AlZr3C2 MAX phase, phosphorus substitutional on carbon, 1 out of 12
functional: r²SCAN
substitution energy: 0.15 eV

rhombohedral PtMo3S4Te4 (R3m)
functional: HSE
remark: doubtful: it includes the strain energy of another functional's geometry
formation energy: -0.53 eV/atom

scheelite-type VYO4, copper substitutional on vanadium, 1 out of 4
functional: HSE
remark: doubtful
calculated widest gap near the Fermi level: 1.232 eV
experiment: undoped VYO4 (zircon, I41/amd): band gap 3.8 eV (single crystal, optical absorption and reflectance)

K2ZnTe2 (C2/c), neutral Cu interstitial, 30-atom cell, from the pure elements
functional: r²SCAN+D3(BJ)
formation energy: 2.40 eV

hexagonal GaZnMg14 (P-6m2), neutral zinc interstitial, 48 atoms per supercell, pure elements as reference
functional: GGA-PBEsol
remark: doubtful
formation energy: 0.76 eV

monoclinic In4Zn2SeS7 (Pm)
functional: HSE06+D3(BJ)
remark: doubtful: it includes the strain energy of another functional's geometry
energy of mixing from ZnIn2S4 and ZnIn2Se4 in the R3m structure: -1.181 meV/atom

hexagonal Co3Ti (P63/mmc), (10-10) surface plane, 10.9 Å thick film
functional: PET-OMat-S (machine-learned potential)
surface energy: 2.33 J/m2

orthorhombic Mo2TiZrW4S16 (Amm2)
functional: rev-vdW-DF2
volume: 18.5 Å³/atom

RbCaCl3 (P4/mbm), (101) surface, 8.7 Å film
functional: PET-MAD-S 1.6 (machine-learned potential)
surface energy: 0.36 J/m2

trigonal GaInSe2 (P3m1), isolated sheet, number of layers: 3
functional: r²SCAN+D3(BJ)
remark: doubtful
ionization potential: 5.55 eV

trigonal AlGa5In2P8 (P3m1), neutral phosphorus monovacancy (site 3 of 8), supercell size: 48 atoms
functional: r²SCAN
mean outward shift of the defect site's first shell of neighbours: -0.291 Å
largest shift of a host atom: 0.338 Å

CsHS (I4/m), (101) surface, 12.0 Å film
functional: r²SCAN
ionization potential: 4.62 eV

monoclinic TiTa5C5Si (Cm), neutral carbon interstitial, supercell size: 36 atoms
functional: GGA-PBEsol
density of states within about 0.4 eV of the Fermi level: 0.341 states/eV per atom

monoclinic Cu5Sb (C2/m), (010) surface plane, 5.6 Å thick film
functional: DFT-LDA
work function: 4.67 eV

InAlBSb3 (Cm)
functional: r²SCAN+D3(BJ)
volume: 26.7 Å³/atom

Sc4TiAs5 (I4/m)
functional: PET-OMat-S (machine-learned potential)
formation energy: -1.25 eV/atom

hexagonal Bi2In2Ca (P63/mmc), (10-10) surface plane, 8.0 Å thick film
functional: r²SCAN+D3(BJ)
surface energy: 0.79 J/m2

triclinic Zn2Cd5STe6 (P1), arsenic substitutional on tellurium (site 6 of 6), 1 out of 12
functional: r²SCAN
lattice constant a: 4.411 Å
lattice constant b: 7.676 Å
lattice constant c: 13.48 Å
mean distance from the doped site to its 4 nearest neighbours: 2.511 Å
change in volume per atom: -1.843 %

monoclinic Pt3Co8 (C2/m), (100) surface plane, 11.7 Å thick film
functional: r²SCAN
surface energy: 2.42 J/m2

monoclinic Al2Ga2BP5 (Cm)
functional: r²SCAN
density: 3.236 g/cm³
mean distance to the nearest neighbour: 2.215 Å
lattice constant a: 12.36 Å
lattice constant b: 3.712 Å
lattice constant c: 9.176 Å
β of the conventional cell: 118.9 °

trigonal SnTaS2Se2 (P-3m1), bromine substitutional on sulfur, 1 out of 8
functional: rev-vdW-DF2
density of states within about 0.4 eV of the Fermi level: 0.437 states/eV per atom

monoclinic Pd6Ca2Sb (C2/m)
functional: r²SCAN
shortest distance between two atoms: 2.571 Å

cubic TiAg3NaSe4 (P-43m), antimony substitutional on selenium, 1 out of 16
functional: HSE
calculated widest gap near the Fermi level: 1.817 eV
calculated gap between filled and empty levels: 0.000 eV

BaScCuTe3 (Cmcm), neutral H interstitial, 36-atom cell, from the pure elements
functional: BEEF-vdW
remark: doubtful: it includes the strain energy of another functional's geometry
formation energy: 1.59 eV